Computed values

monoclinic SnSSe (C2/m); r2SCAN meta-GGA (remark: doubtful: the k-points may have missed a band edge, or a crossing of bands); computed band gap 1.0 eV [experimental value: SnSSe (alloy, P-3m1): band gap 1.59 eV (nanostructure, diffuse reflectance)]
LuTaO4 (P-4m2), at 2.5 GPa; HSE06@PBE; computed band gap 4.5 eV
tetragonal SnSiO₄ (I4̄), +0.5% (110) biaxial strain; PBE+D3(BJ); computed band gap 3.2 eV
NaI (Fm-3m); GW (G0W0@PBE); computed band gap 5.7 eV [experimental value: optical gap 5.6 eV (lowest absorption peak)]
orthorhombic SnGeSeTe (Pmn2₁), ε_[100] = -0.75%, uniaxial; HSE06@PBE; computed band gap 0.6 eV
In2Ga3N5 (R3m), +1% biaxial strain in the (0001) plane; SCAN; computed band gap 0.5 eV [experimental value: In2Ga3N5 (alloy, P63mc): band gap 2.05 eV (film, optical transmission)]
cubic calcium sulfide (CaS) (Fm3̄m), at the lattice parameters of CaSe; HSE06@PBE; computed band gap 3.8 eV [experimental value: unstrained CaS (Fm-3m): band gap 4.41 eV]
In5P2As3 (Imm2), +2% biaxial strain in the (010) plane; r2SCAN meta-GGA; computed band gap 0.2 eV [experimental value: In5P2As3 (alloy, F-43m): band gap 0.79 eV (film, 77 K, photoluminescence)]